Calculated properties

AgO [#131] | PBEsol (remark: without LO-TO splitting) | highest phonon wavenumber at q = 0 (without LO–TO splitting) 477 cm⁻¹
RuNiAl2 [#123], (001) in-plane biaxial strain of -2% | PET-OMat-S (machine-learned potential) (remark: without LO-TO splitting) | highest phonon wavenumber at q = 0 (without LO–TO splitting) 368 cm⁻¹
HfZrC2 [P4/mmm] | LDA (remark: without LO-TO splitting) | highest phonon wavenumber at q = 0 (without LO–TO splitting) 570 cm⁻¹
ordered Zr0.25Ti1.75N [#38] | GFN1-xTB (tight binding) (remark: without LO-TO splitting) | highest phonon wavenumber at q = 0 (without LO–TO splitting) 408 cm⁻¹
Ba2H3NO6 [#189], under biaxial strain of +3.6% in the (0001) plane, other dimensions fixed | PBEsol (remark: without LO-TO splitting) | highest phonon wavenumber at q = 0 (without LO–TO splitting) 3645 cm⁻¹
SrPbSi2O6 [#123] | MACE-MPA-0 (machine-learned potential) (remark: without LO-TO splitting) | highest phonon wavenumber at q = 0 (without LO–TO splitting) 629 cm⁻¹
GaAl2AsSb2 [#44] | PBE (remark: without LO-TO splitting) | highest phonon wavenumber at q = 0 (without LO–TO splitting) 336 cm⁻¹
Y2TaNO8 [Cm] | MACE-MPA-0 (machine-learned potential) (remark: without LO-TO splitting) | highest phonon wavenumber at q = 0 (without LO–TO splitting) 1582 cm⁻¹
Sn5ZnO6 [#164] | SevenNet-0 (machine-learned potential) (remark: without LO-TO splitting) | highest phonon wavenumber at q = 0 (without LO–TO splitting) 390 cm⁻¹
Pb2SSe [P4/mmm], +3% uniaxial strain along [001], other dimensions held | WC (remark: without LO-TO splitting) | highest phonon wavenumber at q = 0 (without LO–TO splitting) 97 cm⁻¹
PbSe, sheet, +4.8% biaxial strain in its plane | optB88-vdW (remark: without LO-TO splitting) | highest phonon wavenumber at q = 0 (without LO–TO splitting) 177 cm⁻¹
HfSiC2 [Pm] | PET-OMat-S (machine-learned potential) (remark: without LO-TO splitting) | highest phonon wavenumber at q = 0 (without LO–TO splitting) 844 cm⁻¹
Hf8N5 [P-4m2] | PET-OMat-S (machine-learned potential) (remark: without LO-TO splitting) | highest phonon wavenumber at q = 0 (without LO–TO splitting) 551 cm⁻¹
HfZrCN [#123], external pressure of 1.5 GPa | PBE (remark: without LO-TO splitting) | highest phonon wavenumber at q = 0 (without LO–TO splitting) 543 cm⁻¹
TaMn2B6 [#191] | MACE-MPA-0 (machine-learned potential) (remark: without LO-TO splitting) | highest phonon wavenumber at q = 0 (without LO–TO splitting) 903 cm⁻¹
Ge3Sn3N8 [P-6] | PET-OMAD-S (machine-learned potential) (remark: without LO-TO splitting) | highest phonon wavenumber at q = 0 (without LO–TO splitting) 831 cm⁻¹
WZ InP, [1-100] axis strained uniaxially by +1.6% | PBEsol (remark: without LO-TO splitting) | highest phonon wavenumber at q = 0 (without LO–TO splitting) 324 cm⁻¹ [lab value: unstrained InP (zinc blende, F-43m): highest zone-centre phonon = 305 cm⁻¹ (single crystal, 300 K, Raman scattering)]
RbKAl2Br8 [#65] | SevenNet-0 (machine-learned potential) (remark: without LO-TO splitting) | highest phonon wavenumber at q = 0 (without LO–TO splitting) 370 cm⁻¹
SnSe2 [#136] | PBEsol (remark: without LO-TO splitting) | highest phonon wavenumber at q = 0 (without LO–TO splitting) 204 cm⁻¹
CdHgSTe [#160] | LDA (remark: without LO-TO splitting) | highest phonon wavenumber at q = 0 (without LO–TO splitting) 280 cm⁻¹
TiZr2TaSe8 [#12] | GFN1-xTB (tight binding) (remark: doubtful: it relaxed to a cell whose proportions differ from the given one's by over 8%; without LO-TO splitting) | highest phonon wavenumber at q = 0 (without LO–TO splitting) 257 cm⁻¹
RuCu2Al [R-3m] | PET-OMat-S (machine-learned potential) (remark: without LO-TO splitting) | highest phonon wavenumber at q = 0 (without LO–TO splitting) 335 cm⁻¹
half-Heusler MgNiBi, external pressure of 1 GPa | r2SCAN (remark: without LO-TO splitting) | highest phonon wavenumber at q = 0 (without LO–TO splitting) 233 cm⁻¹
α-KHF2, [100] axis strained uniaxially by +1.5% | PBE (remark: doubtful; without LO-TO splitting) | highest phonon wavenumber at q = 0 (without LO–TO splitting) 1510 cm⁻¹ [lab value: unstrained KHF2 (I4/mcm): highest zone-centre phonon = 1450 cm⁻¹ (infrared absorption between 90 and 293 K)]
2H-CuGaO2 [#194], (0001) in-plane biaxial strain of +1.6% | LDA (remark: without LO-TO splitting) | highest phonon wavenumber at q = 0 (without LO–TO splitting) 782 cm⁻¹ [lab value: unstrained CuGaO2 (rhombohedral delafossite, R-3m): highest zone-centre phonon = 729 cm⁻¹ (Raman spectroscopy)]
Ga7P4As2Sb [#8] | GFN1-xTB (tight binding) (remark: without LO-TO splitting) | highest phonon wavenumber at q = 0 (without LO–TO splitting) 329 cm⁻¹
LiSbSe2, two-dimensional (2D) nanosheet, +1% in-plane biaxial strain | MACE-MPA-0+D3(BJ) (machine-learned potential) (remark: without LO-TO splitting) | highest phonon wavenumber at q = 0 (without LO–TO splitting) 255 cm⁻¹
ReO3-type WO3, [110] axis strained uniaxially by -1% | MACE-MPA-0 (machine-learned potential) (remark: without LO-TO splitting) | highest phonon wavenumber at q = 0 (without LO–TO splitting) 592 cm⁻¹
GaS, two-dimensional (2D) nanosheet | PET-OMat-S+D3(BJ) (machine-learned potential) (remark: without LO-TO splitting) | highest phonon wavenumber at q = 0 (without LO–TO splitting) 355 cm⁻¹
ordered Sn0.5Si0.5O2 [#65] | PW91 (remark: without LO-TO splitting) | highest phonon wavenumber at q = 0 (without LO–TO splitting) 805 cm⁻¹
NbW [#65] | optB88-vdW (remark: without LO-TO splitting) | highest phonon wavenumber at q = 0 (without LO–TO splitting) 226 cm⁻¹
CuPt-ordered Ga0.5Al0.5As, [0001] axis strained uniaxially by +1.5% | GFN1-xTB (tight binding) (remark: without LO-TO splitting) | highest phonon wavenumber at q = 0 (without LO–TO splitting) 319 cm⁻¹